First-principles data

Formula  Space group  Case  Functional  Bulk modulus [GPa]  experiment
ordered In0.5Ga0.5P  P3m1  -  PET-OMAD-S (machine-learned potential)  69  -
Be4TeSe3  P-43m  -  PBEsol  73  -
Al2NP  R3m  -  vdW-DF-C09  111  -
B2 FeTi  -  -  PBEsol  211  -
PbSn3O8  Immm  -  PBEsol  175  -
Al2IrRh  P4/mmm  -  PBE  213  -
PbSb2O6  P-31m  -  PBEsol  102  -
ordered Si0.5Ge0.25Sn0.25  Fmm2  -  PBEsol  65  -
WTa2N3  P-62m  -  MACE-MPA-0 (machine-learned potential)  352  -
CuLi3  Pm-3m  -  PBEsol  28  -
WVGe2Si2  P4/mmm  -  PBEsol  187  -
zinc-blende InP  F-43m  -  PET-OMAD-S (machine-learned potential)  63  bulk modulus 71.1 GPa (zincblende, 300 K, derived from measured elastic constants, ultrasonic wave velocity)
MgCa3O4  Pm-3m  -  PBEsol  123  -
PtCuAl2  P3m1  -  PBEsol  137  -
ordered In0.5Ga0.5O  R-3m  -  PET-OMAD-S (machine-learned potential)  132  -
ZrOS  P213  -  PET-OMAD-S (machine-learned potential)  136  -
GeSi2  P3m1  -  PET-OMAD-S (machine-learned potential)  80  -
Al2PSb  P-4m2  +2% uniaxial strain along [100]  PBEsol  65  -
LiIrGa2  Fm-3m  -  LDA  150  -
BeMgSe2  P3m1  -  PBEsol  58  -
In2BP2As  I-4m2  -  PBEsol  80  -
ordered K1.75Na0.25S  P-43m  -  PBEsol  21  -
ZrSiS  P4/nmm  -  PBEsol  141  bulk modulus 141 GPa (tetragonal PbFCl-type, high-pressure synchrotron XRD)
NbTi2ZrN4  P4mm  -  PBEsol  292  -
YCo2Si2  I4/mmm  -  PET-OMAD-S (machine-learned potential)  149  -
Ag  -  pressure: 6 GPa  PBEsol  154  Ag (Fm-3m) at ambient pressure: bulk modulus 103.8 GPa (300 K, adiabatic)
ordered Hg0.5Zn0.5S  R3m  -  PBEsol  67  -
Co6TiTa  P-6m2  -  r²SCAN  254  -
CsCl-type LiHg  Pm-3m  -  PBEsol  39  -
PdSr  Cmcm  -  PBEsol  44  -
Ag2NiRh  P4/mmm  -  PBEsol  171  -
Zr4CN3  Pm-3m  -  PET-OMAD-S (machine-learned potential)  232  -